## orthorhombic NbMoSi4 (Cmmm)
DFT-PBEsol results
remark: doubtful: it includes the strain energy of another functional's geometry
energy of formation: -0.57 eV/atom

## SnPtSe4, isolated sheet
DFT-PBEsol results
lattice constant a: 3.757 Å
lattice constant b: 6.492 Å
height between the outermost atoms: 3.001 Å

## TiAl2 (I41/amd), neutral Ti-on-Al antisite (next to 8 Al and 4 Ti), 24-atom cell, Al-rich
DFT-PBE results
defect formation energy: 1.86 eV

## BiSbSe2Te, neutral vacancy on the selenium sublattice (V_Se) (next to 2 Bi and 1 Sb) in a sheet, simulation box of 20 atoms
HSE06@PBE results
calculated widest gap near the Fermi level: 0.660 eV
calculated gap between filled and empty levels: 0.660 eV

## monoclinic NiFe (100) (C2/m), 4.1 Å thick film
DFT (r2SCAN) results
remark: doubtful: it includes the strain energy of another functional's geometry
surface energy: 2.13 J/m2

## SiCO4, (010) film, about 8 Å thick (on the ordered crystal's own axes), with Se for the outermost O
hybrid DFT (HSE06) results
ionization energy: 6.77 eV

## tetragonal ordered Al0.5In0.5 (P4/mmm)
PET-MAD-S 1.6 (machine-learned potential) results
energy of mixing from In and Al in the I4/mmm structure: 190.7 meV/atom

## L10 FePt (P4/mmm), (101) surface, 17.5 Å film
WC results
net moment: 1.62 μB/atom

## orthorhombic H3OF (Pnma)
PBE+D3(BJ) results
volume: 8.3 Å³/atom
experiment: volume 8.03 Å³/atom (diffraction)

## In4Se3S (P3m1), neutral In interstitial, 32-atom cell, from the pure elements
PET-OMAD-S+D3(BJ) (machine-learned potential) results
defect formation energy: 1.30 eV

## tetragonal PtCuAl4 (I422)
DFT (r2SCAN) results
density of states within about 0.2 eV of the Fermi level: 0.369 states/eV per atom

## rhombohedral ordered Sn0.375Ge0.625 (R3m), neutral vacancy on the germanium sublattice (V_Ge) (site 4 of 5), simulation box of 32 atoms
DFT (LDA) results
density of states within about 0.4 eV of the Fermi level: 0.233 states/eV per atom